Calculated properties

[DFT-LDA] Pt2Mg3Ag3 (space group R-3m), 1 + 1 superlattice: reflectance at 589 nm = 62.62 %, refractive index at 589 nm = 2.044, extinction coefficient at 589 nm = 3.551, refractive index at 193 nm = 0.949, extinction coefficient at 193 nm = 1.506
[DFT-LDA] SnMgSi2O6, nanosheet, two layers, parallel, Sn over Mg: computed smallest direct gap = 2.086 eV
[r2SCAN+rVV10] Fe-Pt-Co compound Fe2Pt3Co (space group P4/mmm): net magnetic moment = 1.59 μB/atom
[r2SCAN+D4] SiS2, sheet, two layers, parallel, S over a deeper S: ionization energy = 6.71 eV
[HSE06 hybrid DFT] wurtzite InP (space group P6_3mc): computed band gap = 1.54 eV; vs measured: InP (P63mc): band gap 1.42 eV (nanostructure, 300 K, photoluminescence)
[DFT (PBEsol)] lanthanum gold oxide (LaAuO2) (space group P6_3/mmc) (remark: doubtful): hole mass (harmonic mean over directions) = 1.382 m_e
[HSE06+D3] In2SeSH2 (space group P1), 1 + 1 superlattice: mean electron effective mass = 0.29 m_e
[optPBE-vdW] CuPdAu2Ni2Sn4 (space group P3m1), 2 + 2 superlattice: density of states within about 0.4 eV of the Fermi level = 0.369 states/eV per atom
[SevenNet-0 (machine-learned potential)] BaSbO3 (space group C2/m): formation energy = -2.07 eV/atom
[PET-OMat-S (machine-learned potential)] ordered Cs2.5K0.5Sb0.5As0.5 (space group P3m1), 2 + 2 superlattice: formation energy = -0.33 eV/atom
[DFT (PBEsol)] CdTiGa2 (space group P4/mmm): computed band gap = 0.00 eV
[MS0] Ru-Co-Ni compound Ru3Co2Ni (space group P3m1): net magnetic moment = 0.75 μB/atom